Calculated properties

FePd4Ni4 (space group #12) (-2% biaxial strain in the (100) plane) was studied in EAM (force field), where its volume equals 13 Å³/atom.

Within HSE06+D3, C18H10Cl2O2S2 (space group #2) is found to have a volume of 11 Å³/atom. Experiment gives it a volume of 11.20 Å³/atom (130 K, diffraction).

Within SevenNet-l3i5 (machine-learned potential), GaAl3P2As2 (space group C2) is found to have a volume of 22 Å³/atom.

Within MACE-MPA-0 (machine-learned potential), Fe4CoAl2 (space group R-3m) is found to have a volume of 12 Å³/atom.

Ga6In2N (space group #225) was studied in TM, where its volume equals 18 Å³/atom.

C8H4N2 (space group #14) was studied in rVV10, where its volume equals 11 Å³/atom. As measured, C8H4N2 (P21/c) has a volume of 11.77 Å³/atom (293 K, diffraction).

Within vdW-DF3-opt1, Ti4RuFe3 (space group #139) is found to have a volume of 13 Å³/atom.

Ti2ZnGa3 (space group #65) was studied in r2SCAN, where its volume equals 15 Å³/atom.

Within rVV10, C14H14N4O6 (space group P-1) (+1.5% uniaxial strain along [100]) is found to have a volume of 9 Å³/atom. Experiment gives unstrained C14H14N4O6 (P-1) a volume of 9.08 Å³/atom (100 K, diffraction).

ordered GaSbP1.25As0.75 (space group #25) was studied in PET-OMat-S (machine-learned potential), where its volume equals 23 Å³/atom.

Y4CNS2 (space group #10) was studied in HSE06, where its volume equals 18 Å³/atom.

Ag2UF6 (space group #189) was studied in HSE06, where its volume equals 14 Å³/atom.

Within r2SCAN, V9S8 (space group P1) is found to have a volume of 15 Å³/atom.

MnNi2Al4 (space group #166) was studied in r2SCAN (remark: doubtful), where its volume equals 14 Å³/atom.

CoMo11 (space group #71) was studied in PBEsol, where its volume equals 15 Å³/atom.

Within r2SCAN+rVV10, C9H6CrO3 (space group #11) (at 2 GPa) is found to have a volume of 9 Å³/atom. In the lab, C9H6CrO3 (P21/m) at ambient pressure shows a volume of 11.10 Å³/atom (100 K, diffraction).